Simulation summary

TbB2 (space group P6/mmm) / MS2 / cell parameter a 3.260 Å / length of lattice vector c 3.892 Å; vs experiment: a = 3.28, c = 3.86 Å (hexagonal)
LaNi12B6 (space group Cmc21) / HSEsol / cell parameter a 9.436 Å / lattice parameter b 7.280 Å / length of lattice vector c 10.895 Å; vs experiment: a = 9.598, b = 7.414, c = 11.075 Å (diffraction, on the paper's own axes)
Ca4GdO(BO3)3 (space group Cm) / PBE0 / cell parameter a 8.088 Å / lattice parameter b 16.029 Å / length of lattice vector c 3.558 Å / β angle 101.35 deg; vs experiment: a = 8.105, b = 16.032, c = 3.56 Å (295 K, powder XRD, on the paper's own axes)
Ca3Fe2Si3O12 (space group Ia-3d) / r²SCAN0 / cell parameter a 12.001 Å; vs experiment: a = 12.059 Å (andradite)
double perovskite Cs2TlAgBr6 / r²SCAN+D3 / cell parameter a 11.081 Å; vs experiment: a = 11.08 Å
cubic CaTiO3 (space group Pm-3m) / PBE0 / cell parameter a 3.842 Å; vs experiment: a = 3.897 Å (cubic perovskite, high-temperature phase, above 1634 K)
beta1-Ni3Si / revPBE / cell parameter a 3.526 Å; vs experiment: a = 3.506 Å
LiSn2As2 (space group R-3m) / HSEsol / cell parameter a 3.942 Å / length of lattice vector c 25.609 Å
KYbSiS4 (space group P2_1) / RPBE / cell parameter a 6.602 Å / lattice parameter b 6.817 Å / length of lattice vector c 8.915 Å / β angle 106.51 deg; vs experiment: a = 6.316, b = 6.557, c = 8.571 Å (single crystal, 298 K, single-crystal X-ray diffraction, on the paper's own axes)
TlAgTe2 (space group I-4m2) / PBEsol / cell parameter a 3.443 Å / length of lattice vector c 18.872 Å; vs experiment: a = 3.92, c = 15.22 Å (diffraction)
ZnB12O14(OH)10 (space group P2_1/c) / HSE06+D3 / cell parameter a 11.488 Å / lattice parameter b 8.531 Å / length of lattice vector c 8.634 Å / β angle 102.44 deg
ThCr2Si2-type BaPd2As2 (space group I4/mmm) / MS2 / cell parameter a 4.458 Å / length of lattice vector c 10.472 Å; vs experiment: a = 4.486, c = 10.315 Å (high-temperature form, ThCr2Si2 type)